Calculated properties

SrAs2SeS3 (P1)
functional: r²SCAN
mean distance from Se to its nearest neighbour: 2.490 Å

Zn3BeS2Se2 (Cmm2, #35)
functional: GW (G0W0@HSE06)
calculated widest gap near the Fermi level: 3.691 eV
calculated gap between filled and empty levels: 3.691 eV

Al4BaSe7 (Pc, #7), neutral vacancy on the Al sublattice (V(Al)) (site 1 of 4), 24-atom host supercell
functional: DD-r2SCANH
remark: doubtful
calculated widest gap near the Fermi level: 1.522 eV

kotulskite (PdTe) (P63/mmc)
functional: PBEsol
density of states within about 0.2 eV of the Fermi level: 0.516 states/eV per atom
mean Fermi velocity: 5.852 10⁵ m/s

cadmium(II) iodide (P-3m1, #164)
functional: MS-B86bl
calculated widest gap near the Fermi level: 2.545 eV
calculated gap between filled and empty levels: 2.545 eV
experiment: CdI2 (4-layer polytype, P-3m1): band gap 2.93 eV (film, 250 nm, 295 K, optical absorption)

PdNi5Se8 (I-4m2), neutral Ni vacancy (4-fold site), 28-atom cell
functional: r²SCAN
density of states within about 0.4 eV of the Fermi level: 0.537 states/eV per atom

Cu4Ni4Rh (I4/mmm, #139), (100) surface plane, 7.6 Å slab
functional: PBEsol
surface energy: 2.3 J/m²

cubic calcium zirconium hexafluoride
functional: HSE03
calculated smallest direct gap: 9.014 eV

Pt3TeSe5 (R3), sheet, 1 layer
functional: rVV10
calculated smallest direct gap: 1.270 eV

Co4PtNi (P6/mmm)
functional: HSE12s
calculated band gap: 0.0 eV

VGaMn3Se8 (R3m, #160), neutral vacancy on the Se sublattice (v(Se)) (next to 1 Ga, 2 Mn and 1 V), 26-atom host supercell
functional: r²SCAN
density of states within about 0.4 eV of the Fermi level: 0.344 states/eV per atom
spin polarisation near the Fermi level: 98.65 %
net spin moment of the cell: 26 μB
largest spin moment on one atom: 3.999 μB

Cs2TeCl4Br2 (I4/mmm, #139)
functional: r2SCAN+D4
mean electron mass: 0.56 electron masses